SnGe2SiO8 in C2/m, (001) biaxial strain, ε = +1.5%
functional: LDA
mean atomic volume: 9.5 Å3/atom

barium metaantimonate in P-31m
functional: PET-MAD-S 1.6 (machine-learned potential)
mean atomic volume: 15.9 Å3/atom
experiment: volume 15.59 Å³/atom (294 K, diffraction)

Sr2ZrHfO6 in P4mm
functional: SevenNet-0 (machine-learned potential)
mean atomic volume: 14.6 Å3/atom

CdHgSn2S4 in P3m1
functional: optB88-vdW
mean atomic volume: 27.7 Å3/atom

SmPd2Ga2 in I4/mmm
functional: SevenNet-0 (machine-learned potential)
mean atomic volume: 19.2 Å3/atom
experiment: volume 18.52 Å³/atom (298 K, diffraction)

NiMgTi2O6 in R3
functional: CHGNet 0.3.0 (machine-learned potential)
mean atomic volume: 10.4 Å3/atom

TaP in P-6m2, at 2.5 GPa
functional: PBEsol
mean atomic volume: 15.4 Å3/atom

BaCaNI in Pmm2, under 2 GPa
functional: PET-OMat-S (machine-learned potential)
mean atomic volume: 32.4 Å3/atom